First-principles data

According to r²SCAN+D4, Cs2ZnSn3Se8 (P212121, no. 19) has a mean atomic volume of 33.1 Å³/atom. Measurements on it find a volume of 32.44 Å³/atom (293 K, diffraction).
According to HSE06, Li2SO4·H2O (P21, no. 4) has an ε∞ of 2.12.
According to HSE06+D3, zirconium triiodide (Pmmn, no. 59) has a theoretical smallest valence-to-conduction band separation at the same k-point of 0.95 eV.
At the B3LYP level, CoSn-type RhPb shows an E_f of -0.28 eV/atom. When it is measured, the formation enthalpy is -33 kJ/mol (high-temperature direct synthesis calorimetry).
According to r²SCAN0, KSb (P21/c) (on the r2SCAN+rVV10 structure) has a theoretical E_gap of 2.00 eV. In experiments on it, the band gap is 0.9 eV.
According to PBE0, cementite (iron carbide) has an a-axis length of 5.273 Å, a unit-cell parameter b of 6.448 Å and a lattice parameter c of 4.743 Å. Experimentally, it has a = 5.084, b = 6.756, c = 4.517 Å (300 K, diffraction, on the paper's own axes).
According to PBE, sodium molybdate (Fd-3m, no. 227) has an E_f of -2.08 eV/atom. In experiments on it, the formation enthalpy is -1467.7 kJ/mol, or -2.1731 eV/atom.
At the HSEsol level, iron trigallide (P42/mnm, no. 136) shows a Debye temperature of 457 K. In the lab, FeGa3 (P42/mnm) shows a Debye temperature of 382 K (single crystal, calorimetric, T^3 term of heat capacity below 3 K).
According to optB88-vdW, monoclinic Ga2S3 (Cc) has an a-axis length of 11.221 Å, a unit-cell parameter b of 6.459 Å, a lattice parameter c of 7.106 Å and a lattice angle β of 121.06 °. Experimentally, it has a = 11.121, b = 6.409, c = 7.012 Å (powder, synchrotron X-ray diffraction, on the paper's own axes).
At the vdW-DF3-opt2 level, RbOs2O6 (Fd-3m) shows a μ_spin(Os) of 0.00 μ_B.
At the PBE+D3 level, KPb2Cl5 (P21/c) (remark: it relaxed far from the starting structure) shows a B0 of 26 GPa.
According to r²SCAN+rVV10, Tb3Fe5O12 garnet has a mean atomic volume of 11.7 Å³/atom. In the lab, it shows a volume of 12.02 Å³/atom (diffraction).
According to HSEsol, sphalerite-type cadmium telluride has a highest Γ phonon frequency (with NAC) of 169 cm-1 and a zone-center LO phonon frequency of 169 cm-1. Measurements on it find a zone-centre LO phonon of 162 cm⁻¹ (Raman).
At the r²SCAN0 level, α-gallium fluoride shows a mean atomic volume of 11.5 Å³/atom. Measurements on it find a volume of 11.77 Å³/atom (293 K, diffraction).
At the r²SCAN+rVV10 level, Fe2Ge3 (P-4c2, no. 116) shows an energy required to separate the solid into free neutral atoms of 4.34 eV/atom.
According to LDA, HgTe (F-43m) has a shear modulus of a randomly oriented polycrystal of 15.2 GPa, a Young's modulus (isotropic average) of 41.2 GPa, an isotropic Poisson's ratio of 0.355, a C11 of 58.6 GPa, a C12 of 41.8 GPa and a C13 of 41.8 GPa. In experiments on it, the shear modulus is 14.7 GPa, the Young's modulus is 39.4 GPa (290 K, Hill average from single-crystal stiffnesses), the Poisson's ratio is 0.344 (isotropic average of measured elastic constants), the C11 is 54.8 GPa (zincblende, 290 K) and the C12 is 38.1 GPa (zincblende, 290 K).
At the r²SCANh level, ThCr2Si2-type BaPd2As2 (I4/mmm, no. 139) shows an E_f of -0.86 eV/atom.
At the MS2 level, spinel cadmium indate (Fd-3m, no. 227) shows an a-axis length of 9.196 Å. When it is measured, a = 9.167 Å (spinel).
According to B3LYP, dhcp La (P63/mmc) has a C33 of 50.1 GPa, a C44 of 12.4 GPa and a C66 of 13.5 GPa.
According to optB88-vdW, gallium trichloride (C2/m, no. 12) has a mean atomic volume of 28.7 Å³/atom. Measurements on it find a volume of 29.31 Å³/atom (diffraction).
At the BEEF-vdW level, Ba3Sr2Ti5O15 (C2/m) shows an a-axis length of 16.959 Å, a unit-cell parameter b of 5.659 Å, a lattice parameter c of 6.931 Å and a lattice angle β of 105.79 °.
At the r²SCAN level, LuCo3 (R-3m, no. 166) shows an E_f of -0.15 eV/atom.
At the HSEsol level, MnP-type IrSi (Pnma) shows a magnetic moment per atom of 0.07 μB/atom.
According to G0W0 from r²SCAN, Y2Mo4O15 (P21/c, no. 14) (structure from r2SCAN relaxation) has a theoretical smallest valence-to-conduction band separation at the same k-point of 5.81 eV.
According to BEEF-vdW, cubic CoSe2 (Pa-3) has a magnetic moment per atom of 0.33 μB/atom.
At the B3LYP level, EuCdGeS4 (Ama2, no. 40) (structure from r2SCAN relaxation) shows a theoretical smallest valence-to-conduction band separation at the same k-point of 2.23 eV. In experiments on it, the band gap is 2.5 eV.
At the HSE06 level, zirconium trichloride (P63/mcm, no. 193) shows a theoretical smallest valence-to-conduction band separation at the same k-point of 1.25 eV.
According to LDA, rock-salt SrS (Fm-3m) has a highest Γ phonon frequency (with NAC) of 291 cm-1 and a zone-center LO phonon frequency of 291 cm-1. Experimentally, SrS (Fm-3m) has a zone-centre LO phonon of 284 cm⁻¹ (NaCl type).
At the RPBE level, hexagonal copper(II) sulfide shows a mean atomic volume of 17.9 Å³/atom. Experimentally, it has a volume of 17.01 Å³/atom (diffraction).
At the DD-r²SCANH with spin-orbit coupling level, K2Au2SnS4 (P-1, no. 2) (using the r2SCAN-rVV10 relaxed structure) shows a theoretical E_gap of 3.29 eV. Experimentally, it has a band gap of 2.78 eV.
According to r²SCANh, lawrencite (FeCl2) (R-3m) has an a-axis length of 3.586 Å and a lattice parameter c of 18.257 Å. When it is measured, a = 3.579 Å (CdCl2 type).
At the r²SCAN+rVV10 with independent particles and r²SCAN+rVV10's gap level, fluorite-type strontium chloride (Fm-3m, no. 225) (using the r2SCAN-rVV10 relaxed structure) shows an ε∞ of 3.03. When it is measured, the electronic permittivity is 2.72 (fluorite).